Computed values

| crystal | symmetry | theory | mean atomic volume [Å^3/atom] | observed |
|---|---|---|---|---|
| Bi12MnO20 | C2 | r2SCAN+U | 16.1 | Bi12MnO20 (I23): volume = 16.22 Å³/atom (293 K, diffraction) |